First-principles data

crystal & space group & system & method & result & expt. \\
\hline
Pd$_2$Si$_3$ & P6$_3$/mmc, #194 & - & PET-OMat-S (machine-learned potential) & volume 16 Å³/atom & - \\
Ga$_7$AlS$_8$ & P3m1, #156 & - & B1WC & computed smallest direct gap 2.721 eV & - \\
K2SnF6 & P-31m & - & SG4 & static dielectric constant 5 & - \\
RuB2 & Pmmn & - & PBEsol & volume 9 Å³/atom & volume = 8.97 Å³/atom (diffraction) \\
CaClI & C2/m & +3% uniaxial strain along [001], other dimensions held & evGW0@r²SCAN & computed band gap 6.9 eV & - \\
Cd$_5$S$_2$Se$_2$Te & I$\bar{4}$m2, #119 & - & PET-OMat-S (machine-learned potential) & lowest optical phonon at the zone centre (negative if imaginary) 31.48 cm⁻¹; mean lattice thermal conductivity at 300 K 4.327 W/(m K); lattice thermal conductivity across the c axis at 300 K 4.950 W/(m K); mean lattice thermal conductivity at 300 K with a single isotope of each element 4.381 W/(m K) & - \\
Pt5Mg & P4/mmm & on the lattice of Pt5Ag & r²SCAN & lowest optical phonon at the zone centre (negative if imaginary) 42.72 cm⁻¹ & - \\
Ti$_2$MoAl & Ama2, #40 & - & PET-MAD-S 1.6 (machine-learned potential) & shear modulus (Hill average) 49.26 GPa; Young's modulus (Hill average) 131.2 GPa; Poisson's ratio (Hill average) 0.332; longitudinal speed of sound in a polycrystal 5.857 km/s; transverse speed of sound in a polycrystal 2.938 km/s; elastic Debye temperature 390.1 K & - \\
Sr$_2$La$_2$Ag$_2$Se$_3$S$_3$ & Cm, #8 & - & PET-OMAD-S (machine-learned potential) & shear modulus (Hill average) 16.83 GPa; Young's modulus (Hill average) 44.35 GPa; highest zone-centre vibration of the computed cell 266.3 cm⁻¹; energy of mixing from SrLaAgSe3 and SrLaAgS3 in the C2/m structure 15.29 meV/atom; Poisson's ratio (Hill average) 0.317; longitudinal speed of sound in a polycrystal 3.416 km/s & - \\
SrNb$_2$O$_6$ & C2/m, #12 & - & PBEsol & elastic Debye temperature 427.0 K & - \\
BaSrCa$_2$Li & P4/mmm, #123 & in the unit cell of BaSrCa$_2$Cu & LDA & density of states within about 0.2 eV of the Fermi level 1.481 states/eV per atom & - \\
In$_2$Al$_3$As$_3$P$_2$ & R3m, #160 & at 3 gigapascals & PBEsol & static dielectric constant 12 & - \\
Mg$_2$Rh & C2/c, #15 & - & LDA & formation energy -0.3 eV/atom & - \\
VRu3 & Pm-3m & - & HSE06 & formation energy -0.1 eV/atom & - \\
HfZrO$_4$ & P$\bar{4}$m2, #115 & at 10 gigapascals & PBEsol & computed smallest direct gap 4.346 eV & - \\
K$_2$YBiS$_4$ & P2/m, #10 & +2.25% [100] uniaxial strain, lateral dimensions fixed & r²SCAN & lowest optical phonon at the zone centre (negative if imaginary) 50.49 cm⁻¹ & - \\